[GGA-PBEsol] LiBa4Ga5Se12 (P-421c): E_f = -1.22 eV/atom
[B3LYP] bowieite (Rh2S3): lattice parameter along the a axis = 8.626 Å, unit-cell edge length b = 6.079 Å, c lattice constant = 6.253 Å; vs expt.: a = 8.462, b = 5.985, c = 6.138 Å (diffraction, on the paper's own axes)
[revPBE] A15 Nb3Pb (Pm-3n): lattice parameter along the a axis = 5.394 Å; vs expt.: a = 5.27 Å (diffraction)
[revTPSS] CdTe: Γ-point TO mode frequency = 132 cm^-1; vs expt.: zone-centre TO phonon = 147 cm⁻¹ (zinc-blende, 80 K, Raman scattering)